Crystal	Symmetry	Functional	Result	expt.
common salt	-	B3LYP	lattice constant a 5.696 Å	a = 5.64 Å (cubic)
otavite (CdCO3)	R-3c	AM05	lattice constant a 4.948 Å; lattice constant c 16.358 Å	a = 4.92, c = 16.296 Å (X-ray powder diffraction)
vacancy-ordered double perovskite rubidium hexabromotellurate(IV)	-	optB88-vdW	lattice constant a 10.758 Å	a = 10.774 Å (synchrotron powder X-ray diffraction)
Tl4Nb2S11	P-1	optB88-vdW	lattice constant a 7.866 Å; lattice parameter b 8.903 Å; lattice constant c 13.353 Å; unit cell angle ∠(b, c) 72.40 deg; unit-cell angle β 88.88 deg; angle between the a and b axes 85.99 deg	-
cubic caesium lead chloride	Pm-3m, #221	revPBE+D3	lattice constant a 5.705 Å	a = 5.605 Å (diffraction)
rock-salt cerium(III) nitride	-	r2SCAN+D3	lattice constant a 5.057 Å	a = 5.022 Å (powder)
FeSi-type chromium monosilicide	-	r2SCAN+rVV10	lattice constant a 4.610 Å	a = 4.629 Å (cubic B20, X-ray diffraction)
Pb₂Nb₂O₃(SeO₃)₄	C2/c, #15	PBE+D3	lattice constant a 26.755 Å; lattice parameter b 7.049 Å; lattice constant c 7.733 Å; unit-cell angle β 94.08 deg	-